| compound | symmetry | case | method | remark | result | experiment |
|---|---|---|---|---|---|---|
| B20 PtAl | P213 | +1% uniaxial strain along [110] | r2SCAN+SOC | - | volume 14.5 Å³ per atom | - |
| MgZnMo2P4 | No. 164 | - | RPA@r2SCAN | - | formation energy -0.46 eV per atom | - |
| YTiTa2O8 | P2 | - | r2SCAN+rVV10 | - | computed band gap 0.45 eV | - |
| Ta6PdSn | No. 143 | - | r2SCAN | doubtful: the average over energy may be far from the value at the Fermi level itself, and can even change the other way | density of states within about 0.4 eV of the Fermi level 0.951 states/eV per atom | - |
| PbCdSeTe | No. 10 | - | PET-OMat-S (machine-learned potential) | - | bulk modulus 45 GPa | - |
| PbTi3O7 | No. 11 | under uniaxial strain of -1.5% in the [010] direction | GFN1-xTB (tight binding) | - | volume 10.6 Å³ per atom | - |
| MnPd5P | No. 123 | - | TASK | - | magnetic moment 0.67 μB per atom | saturation moment per atom 0.5714 μB (anti-CeCoIn5-type tetragonal, powder, 2 K, isothermal magnetization) |
| BaFeSbO6 | No. 149 | - | PBEsol | - | magnetic moment 0.33 μB per atom | - |